Sr3NBi (Pm-3m): theory against experiment

Lattice constant a: calculated: r2SCAN meta-GGA 5.23 Å; DFT (PBE) 5.257 Å; DFT (PBEsol) 5.18 Å | experiment: 5.207 Å (cubic antiperovskite)
Band gap: calculated: HSEsol 0.90 eV; GW (G₀W₀@PBE) 0.54 eV; HSE06 with spin-orbit coupling 0.60 eV; HSE06@PBE 1.12 eV; r2SCAN meta-GGA 0.60 eV; r2SCANh 1.07 eV; WC 0.15 eV; PBE0 1.51 eV; HSE06 hybrid DFT 0.92 eV; GW (G₀W₀@r2SCAN) 1.09 eV; DD-r2SCANH with spin-orbit coupling 0.81 eV; r2SCAN+rVV10 0.54 eV; DFT (PBEsol) 0.17 eV; DFT-LDA 0.20 eV | experiment: 0.89 eV (optical gap, at an unstated temperature, by diffuse reflectance, on a powder)